DFT results

Within DFT-LDA, Pd substituting for Ni in Co6PtNi2Al3 (P-1) (1 in 4) (remark: doubtful: it includes the strain energy of another functional's geometry) is found to have a substitutional energy of 0.1 eV. Within BEEF-vdW, an Al atom occupying a Ga lattice site in Ga1 Nb1 Zr1 (I4/mmm) (1 in 10) is found to have a N(E) within ~0.4 eV of E_F of 0.803 states/eV per atom. Within r2SCAN meta-GGA, a Mn atom occupying a Sb lattice site in Pt2 Sb1 Se3 (P-3) (1 in 6) is found to have a N(E) within ~0.4 eV of E_F of 0.354 states/eV per atom, a spin polarization P close to the Fermi level of -1.65 %, a total spin moment per cell of 4.554 μB and a largest atomic spin magnetic moment of 4.547 μB. Within rVV10, Nb2 S6 V1 (Cm) is found to have a K_0 of 50 GPa. Within r2SCAN meta-GGA, a Se atom occupying a B lattice site in B1 Mg3 N3 (P63/mmc) (12.5% Se) is found to have a total spin moment per cell of 1 μB and a largest atomic spin magnetic moment of 0.191 μB. Within SevenNet-0 (machine-learned potential), a Ge atom occupying a Sn lattice site in As1 Be1 P1 Sn1 (I212121) (1 in 8) is found to have a substitutional energy of -0.1 eV. Cu4 Ga8 Y1 (C2/m) was studied in r2SCAN meta-GGA, where its N(E) within ~0.4 eV of E_F equals 0.265 states/eV per atom. Within GGA-PBEsol, Cd1 S4 Se1 Zn4 (I-4m2) (remark: without LO-TO splitting) is found to have a highest-frequency Γ mode without LO–TO splitting of 320 cm-1. Ir4 Nb5 Pd1(110) (P4/mmm) (4.0 Å film) was studied in GGA-PBEsol, where its N(E) within ~0.2 eV of E_F equals 1.117 states/eV per atom. C2 Y3 (R-3m) was studied in DFT-LDA, where its N(E) within ~0.2 eV of E_F equals 0.372 states/eV per atom. Within r²SCAN+SOC, an As atom occupying a Si lattice site in Si1 W1 (P4/nmm) (1 in 16) is found to have a substitutional energy of 0.8 eV. Within SOGGA, Co substituting for Fe in Fe2AlSi (P4/mmm) (1 in 16) is found to have a N(E) within ~0.4 eV of E_F of 0.814 states/eV per atom. Y1 Zn2 Zr1(110) (Fm-3m) (9.6 Å film) was studied in PET-MAD-S 1.6 (machine-learned potential), where its surface energy equals 1.4 J/m^2. Within OFR2, an As atom occupying a Co lattice site in fluorite-type CoSi2 (Fm-3m) (1 in 8) (remark: doubtful: it includes the strain energy of another functional's geometry) is found to have a substitutional energy of 2.9 eV. In experiments on MgSiAs2 (I-42d), the band gap is 1.83 eV. chalcopyrite MgSiAs2 was studied in DSH, where its calculated max. energy gap near E_F equals 1.937 eV and its calculated energy gap between occupied and unoccupied states equals 1.937 eV. Within HSE06 hybrid DFT, O3 Ti1 Tl2(100) (Pnma) (18.9 Å film) is found to have an IP of 5.4 eV.